Within PBEsol, Al8AsP3Sb4 (R3m) (at 1.5 GPa) is found to have a volume of 24.4 Å^3/atom.
Within PET-OMat-S (machine-learned potential), LiFePO4 (#148) (under biaxial strain of +3% in the (0001) plane) (remark: not the ground state) is found to have a volume of 12.4 Å^3/atom. In the lab, unstrained LiFePO4 (Pnma) shows a volume of 10.39 Å³/atom (293 K, diffraction).